In5Ga3Te4Se4 (P3m1), at 2 GPa by OFR2 → calculated smallest direct gap 0.177 eV
Ag2CdSiS4 (No. 121) by PBEsol → calculated smallest direct gap 1.032 eV; vs expt.: Ag2CdSiS4 (Pmn21): band gap = 2.56 eV (powder, diffuse reflectance)
C16H6F4N2O2 (No. 14), at 2 GPa by r2SCAN+D3(BJ)-ATM → calculated smallest direct gap 1.111 eV
LaAuSe2 (No. 7) by HSE06 → calculated smallest direct gap 2.768 eV
Mg2CuInSe4 (I-4), at 6 GPa by HSE06 → calculated smallest direct gap 2.276 eV, hole mass (harmonic mean over directions) 0.461 m_e
ZnSiO3 (Amm2), on the lattice of ZnGeO3 by GW (G0W0@HSE06) → calculated smallest direct gap 5.905 eV
GaAl4BP6 (No. 8), +3% uniaxial strain along [010] by GW (G0W0@PBEsol) → calculated smallest direct gap 1.733 eV
Rb2CaMgSb2 (No. 115), +1% uniaxial strain along [001], other dimensions held by MS2 → calculated smallest direct gap 1.585 eV
Pb7Se3Te4 (No. 166), -1.6% uniaxial strain along [0001] by HSE06 → calculated smallest direct gap 1.008 eV
Na2NiO3 (C2/m), on the lattice of Na2PdO3 by LDA → calculated smallest direct gap 0.638 eV
ScTeCl, nanosheet by HSE06 → calculated smallest direct gap 2.521 eV
Pb2ScBiO6 (No. 148), +1.5% uniaxial strain along [0001], other dimensions held by HSE06 → calculated smallest direct gap 2.766 eV, hole mass (harmonic mean over directions) 1.217 m_e, energy relative to the unstrained cell 1.309 meV/atom, uniaxial stress, positive in tension 2.489 GPa